At the r2SCAN+D3(BJ) level, C20H14N2O8 in #2 (at a pressure of 4 GPa) shows a mean atomic volume of 8.1 Å³/atom. As measured, C20H14N2O8 (P-1) at ambient pressure has a volume of 9.84 Å³/atom (296 K, diffraction).

According to r²SCAN, CsBe4As3 (cesium beryllium arsenide) in #123 has a mean atomic volume of 18.9 Å³/atom.

According to GGA-PBEsol, Na3TaSe3Te in Cmc21 has a mean atomic volume of 26.7 Å³/atom.

At the GGA-PBEsol level, PtAgF6 in R-3 (+1% uniaxial strain along [1-100]) shows a mean atomic volume of 13.8 Å³/atom.